Calculated properties

Q: What does SCAN give for InAlO3 in R3c (-1% isotropic strain within the (0001) plane)?
A: The atomic volume is 10 Å³/atom.

Task: estimate the HISS result for copper molybdate-III (remark: not the ground state).
Answer: atomic volume 11 Å³/atom
In experiments on it, the volume is 11.13 Å³/atom (diffraction).

Q: What does r²SCAN give for TaPb2 in Fddd ([010] axis strained uniaxially by +1%)?
A: The D(E) averaged from about 0.4 eV below to about 0.4 eV above EF is 0.514 states/eV per atom, the elastic strain energy is 1.019 meV atom⁻¹ and the σ_uniaxial (tensile > 0) is 1.216 GPa.

Q: What does r²SCAN give for tin monosulfide (SnS) in P63/mmc (at a pressure of 1.5 GPa)?
A: The D(E) averaged from about 0.2 eV below to about 0.2 eV above EF is 0.168 states/eV per atom, the ⟨vF⟩ is 6.236 10⁵ m/s and the relative enthalpy (rocksalt structure taken as zero) is 87.89 meV atom⁻¹.

Task: estimate the HSE06+D3 result for C10H8N2 in P21/c.
Answer: atomic volume 11 Å³/atom
When C10H8N2 (P21/c) is measured, the volume is 10.67 Å³/atom (100 K, diffraction).

Task: estimate the LDA result for TiCu2Al in Fm-3m (-1.2% biaxial strain in the (111) plane).
Answer: D(E) averaged from about 0.2 eV below to about 0.2 eV above EF 0.428 states/eV per atom and ⟨vF⟩ 4.900 10⁵ m/s

Task: estimate the mBEEF result for MnPd11 in Immm (magnetic ordering: ferromagnetic).
Answer: magnetic moment per atom 0.7 μ_B/atom

Q: What does HLE17 give for MoPt3Co2 in P-6m2?
A: The theoretical bandgap is 0.0 eV.

Q: What does vdW-DF2 give for FeCo15Ni4 in P4/mmm?
A: The D(E) averaged from about 0.4 eV below to about 0.4 eV above EF is 1.056 states/eV per atom, the spin polarization near the Fermi level is -69.49 % and the highest spin moment of any atom is 2.629 μB.

Q: What does HSE06 give for Au6In5 in C2/m (-3% uniaxial strain along [100])?
A: The D(E) averaged from about 0.4 eV below to about 0.4 eV above EF is 0.280 states/eV per atom, the elastic strain energy is 4.533 meV atom⁻¹ and the σ_uniaxial (tensile > 0) is -2.402 GPa.

Task: estimate the HSE06 result for Mn4NiC2As in P-6m2 (remark: doubtful).
Answer: modulus of rigidity (Hill average) 49.74 GPa, aggregate Young's modulus Y (VRH) 130.3 GPa, elastic constant C11 206.6 GPa, elastic constant C12 79.72 GPa, elastic constant C13 71.69 GPa and elastic constant C33 171.0 GPa

Q: What does r²SCAN give for Sc2NO in R-3m?
A: The D(E) averaged from about 0.2 eV below to about 0.2 eV above EF is 0.273 states/eV per atom and the ⟨vF⟩ is 6.626 10⁵ m/s.

Task: estimate the r²SCAN result for InAl2Sb3 in Imm2.
Answer: hole effective mass (harmonic mean over directions) 0.175 m0

Q: What does r²SCAN give for Hf5Fe4Al in P4/mmm (remark: doubtful; without LO-TO splitting)?
A: The ω_max(Γ) is 286 1/cm.

Q: What does HSE06 give for SnGeSSe in Pm (strained +2.25% in shear between [100] and [001])?
A: The effective mass of electrons is 0.29 m0.

Task: estimate the LDA result for Mg5Hg3 in Cmmm.
Answer: D(E) averaged from about 0.2 eV below to about 0.2 eV above EF 0.329 states/eV per atom

Q: What does HISS give for Nb2Rh in Fmmm?
A: The vt (polycrystal) is 2.133 km s⁻¹ and the θD^el is 283.8 K.

Q: What does PBEsol give for Ge2N2O in Imm2 (+2% biaxial strain in the (100) plane, other dimensions held) (remark: without LO-TO splitting)?
A: The ω_max(Γ) is 868 1/cm.

Q: What does MACE-MPA-0+D3(BJ) (machine-learned potential) give for InSeCl7 in P1 (at a pressure of 3 GPa)?
A: The atomic volume is 25 Å³/atom.

Q: What does HSE06+D3(BJ) give for C18H10Cl2O2S2 in P-1 (at 1.5 GPa)?
A: The theoretical direct gap Eg,dir is 1.912 eV and the hole effective mass (harmonic mean over directions) is 3.999 m0.
Measurements on C18H10Cl2O2S2 (P-1) at ambient pressure find an optical gap of 2.08 eV (295 K, optical spectroscopy).

Task: estimate the PET-OMat-S (machine-learned potential) result for Zr2PtNi3Si4 in P-4m2.
Answer: atomic volume 14 Å³/atom

Q: What does PBEsol give for KHfS2 in R-3m?
A: The formation energy per atom is -1.5 eV/atom.

Task: estimate the SevenNet-l3i5 (machine-learned potential) result for Sn5S3SeTe in R3m.
Answer: modulus of rigidity (Hill average) 14.80 GPa, aggregate Young's modulus Y (VRH) 39.00 GPa, elastic constant C11 70.56 GPa, elastic constant C12 27.50 GPa, elastic constant C13 28.03 GPa and elastic constant C33 34.51 GPa

Q: What does HSE06 give for LiAgC2 in P-6m2 (+3% biaxial strain in (0001), no Poisson relaxation)?
A: The theoretical bandgap is 2.7 eV.

Task: estimate the HSE06 result for SnSb3 in Pmm2.
Answer: D(E) averaged from about 0.2 eV below to about 0.2 eV above EF 0.398 states/eV per atom and relative total energy (R-3m phase taken as zero) 28.33 meV atom⁻¹

Q: What does PET-OMat-S (machine-learned potential) give for Ru3Ni3Ge2Si2 in Cm?
A: The softest optical mode frequency at q = 0 (negative if unstable) is 72.17 1/cm.

Task: estimate the PET-MAD-S 1.6 (machine-learned potential) result for Ba2In5Al3 in P-4m2 (at 2 GPa).
Answer: atomic volume 26 Å³/atom

Q: What does mBJ give for potassium tetrafluoromanganate(II) (K2MnF4) in Fmmm?
A: The magnetic moment per atom is 0.0 μ_B/atom.

Task: estimate the PBEsol+DMFT result for HfTi2P4 in Immm.
Answer: largest lasting magnetic moment of any d shell in the paramagnetic regime 0.128 μB, largest equal-time local magnetic moment of any d shell 1.601 μB and quasiparticle mass renormalization 1.103

Q: What does r²SCAN give for HfTiP in P-62m?
A: The lattice parameter along the a axis is 6.770 Å, the c is 3.619 Å, the mass per unit volume is 8.925 g cm⁻³ and the average nearest-neighbor distance ⟨dNN⟩ is 2.584 Å.

Q: What does PBEsol give for CsLiHgF6 in P-31c?
A: The D(E) averaged from about 0.4 eV below to about 0.4 eV above EF is 0.604 states/eV per atom.

Q: What does vdW-DF-C09 give for MoWB4 in R-3m (ordered R-3m structure with 0% unlike-atom pairs)?
A: The D(E) averaged from about 0.4 eV below to about 0.4 eV above EF is 0.287 states/eV per atom.